Computed values

r²SCAN gives ordered Bi2Se0.5S0.5 in P-3m1 a density of states within about 0.4 eV of the Fermi level of 0.452 states/eV per atom.
SCAN+rVV10 gives PtNi6Ge4 in P3m1 (shear strain of +1.5% between the [11-20] and [0001] directions) a density of states within about 0.4 eV of the Fermi level of 0.573 states/eV per atom.
r²SCAN gives InSb in Cmcm (+2% biaxial strain in the (100) plane, other dimensions held) a density of states within about 0.4 eV of the Fermi level of 0.391 states/eV per atom, an energy relative to the unstrained cell of 6.550 meV/atom and a mean in-plane stress, positive in tension of 1.754 GPa.
GGA-PBEsol predicts that WTi3O8 in Immm (+1.2% biaxial strain in the (001) plane) (remark: doubtful: the average over energy may be far from the value at the Fermi level itself, and can even change the other way) has a density of states within about 0.4 eV of the Fermi level of 0.545 states/eV per atom.
SCAN predicts that NbHf7C2N2 in Pmm2 has a density of states within about 0.4 eV of the Fermi level of 0.448 states/eV per atom.
WC gives SrY2S3 in P-3m1 (P-3m1 order with 33% unlike pairs) a density of states within about 0.4 eV of the Fermi level of 0.340 states/eV per atom.
r²SCAN predicts that Mn8CrVHf6 in I4/mmm (using the Ti6VCrMn8 cell parameters) (remark: doubtful) has a density of states within about 0.4 eV of the Fermi level of 0.706 states/eV per atom, a spin polarisation near the Fermi level of -43.81 %, a shear modulus (Hill average) of 108.4 GPa, a Young's modulus (Hill average) of 287.4 GPa, an elastic constant C11 of 414.8 GPa and an elastic constant C12 of 228.4 GPa.
mBEEF predicts that ordered W0.75Mo0.25N in Cm has a density of states within about 0.4 eV of the Fermi level of 0.530 states/eV per atom.
HSEsol predicts that Sn6AuAg2Ni3Pd3 in R3 (+2% biaxial strain parallel to (10-10)) has a density of states within about 0.4 eV of the Fermi level of 0.263 states/eV per atom, an energy relative to the unstrained cell of 7.604 meV/atom and a mean in-plane stress, positive in tension of 3.522 GPa.
HSE12 predicts that V2Ni4Ge5 in Ibam (uniaxially strained by +2% along [100]) has a density of states within about 0.4 eV of the Fermi level of 0.353 states/eV per atom.
GAM predicts that CuInSe2 in C2/m (P2/m order with 50% unlike pairs) has a density of states within about 0.4 eV of the Fermi level of 0.409 states/eV per atom.
r²SCAN predicts that Ni9PdSn2 in P4/mmm has a density of states within about 0.4 eV of the Fermi level of 0.965 states/eV per atom, a spin polarisation near the Fermi level of -47.15 % and a largest spin moment on one atom of 0.755 μB.
LDA gives CoMnGe in Pnma (shear strain of +3.38% between the [100] and [001] directions) a density of states within about 0.4 eV of the Fermi level of 0.800 states/eV per atom, a spin polarisation near the Fermi level of -21.08 % and a largest spin moment on one atom of 2.829 μB. In experiments on unstrained CoMnGe (Pnma), the ordered moment is 3.54 μB (for Mn, 1.2 K, neutron powder diffraction).
HSE gives AgCu2Ti3S8 in R-3m a density of states within about 0.4 eV of the Fermi level of 0.243 states/eV per atom.
optPBE-vdW predicts that AlNiCl6 in C2/m (+3% biaxial strain parallel to (100)) has a density of states within about 0.4 eV of the Fermi level of 0.332 states/eV per atom, a spin polarisation near the Fermi level of 79.36 % and a largest spin moment on one atom of 0.680 μB.
HSE12s predicts that TiRuSi in Pnma (remark: doubtful: the average over energy may be far from the value at the Fermi level itself, and can even change the other way) has a density of states within about 0.4 eV of the Fermi level of 0.189 states/eV per atom.
HSE gives Ti3Ru3IrPt2Sn3 in Imm2 (+1.5% uniaxial strain along [100]) (remark: doubtful: the average over energy may be far from the value at the Fermi level itself, and can even change the other way) a density of states within about 0.4 eV of the Fermi level of 0.226 states/eV per atom.
r²SCAN predicts that SrPdSn4 in Cmcm has a density of states within about 0.4 eV of the Fermi level of 0.433 states/eV per atom.
r²SCAN gives VTa2HfO8 in C222 (external pressure of 3 GPa) a density of states within about 0.4 eV of the Fermi level of 0.292 states/eV per atom, a spin polarisation near the Fermi level of 83.05 % and a largest spin moment on one atom of 2.381 μB.
mBEEF gives In4Au5AgSb4 in P-1 (+1% biaxial strain parallel to (100)) a density of states within about 0.4 eV of the Fermi level of 0.377 states/eV per atom.
r2SCAN+SOC gives Sn3Cu2AuPd6 in Pmmm ((010)-plane biaxial strain: -2.25%, cell clamped out of plane) a density of states within about 0.4 eV of the Fermi level of 0.417 states/eV per atom.
HSE12s predicts that Pt2Fe in I41/amd (non-spin-polarized) (remark: doubtful: the run may have ended in a false, metastable or unconverged electronic or spin state) has a density of states within about 0.4 eV of the Fermi level of 0.399 states/eV per atom and an energy relative to the ferromagnetic start of 3896 meV per Fe atom.
r²SCAN gives Ruddlesden–Popper Ru2Sr3O7 in I4/mmm (+1% biaxial strain parallel to (110)) a density of states within about 0.4 eV of the Fermi level of 0.265 states/eV per atom, a spin polarisation near the Fermi level of -82.71 %, a largest spin moment on one atom of 1.254 μB, an energy relative to the unstrained cell of 2.237 meV/atom and a mean in-plane stress, positive in tension of 2.580 GPa.
r2SCAN+rVV10 gives Sb2As2Te3 in Pm (at 3 GPa) (remark: doubtful: the k-mesh, or the interpolation on it, may be too coarse) a density of states within about 0.4 eV of the Fermi level of 0.172 states/eV per atom.
LDA predicts that Pt2B in P4/mmm has a density of states within about 0.4 eV of the Fermi level of 0.294 states/eV per atom.
WC gives HfTiTa2Si8 in P2 a density of states within about 0.4 eV of the Fermi level of 0.274 states/eV per atom.
HSE06+D3(BJ) predicts that 1T-TiSe2 (optimized at 4 GPa from an initial P-3c1 cell) (remark: doubtful) has a density of states within about 0.4 eV of the Fermi level of 0.163 states/eV per atom.
LDA gives Sc3Ni2Cu in P-3m1 (-2.4% biaxial strain in the (0001) plane) a density of states within about 0.4 eV of the Fermi level of 0.727 states/eV per atom.
MVS gives GaAlCo12Ta2 in I4/mmm a density of states within about 0.4 eV of the Fermi level of 1.047 states/eV per atom, a spin polarisation near the Fermi level of -78.75 % and a largest spin moment on one atom of 1.643 μB.
BEEF-vdW gives Ni12PdFe3 in P4/mmm a density of states within about 0.4 eV of the Fermi level of 0.947 states/eV per atom, a spin polarisation near the Fermi level of -59.53 % and a largest spin moment on one atom of 2.858 μB.
BEEF-vdW gives GaZn2Pd4Mg in Cmmm (external pressure of 16 GPa) a density of states within about 0.4 eV of the Fermi level of 0.290 states/eV per atom.
r²SCAN gives Ge3Pb8C in P3m1 a density of states within about 0.4 eV of the Fermi level of 0.277 states/eV per atom.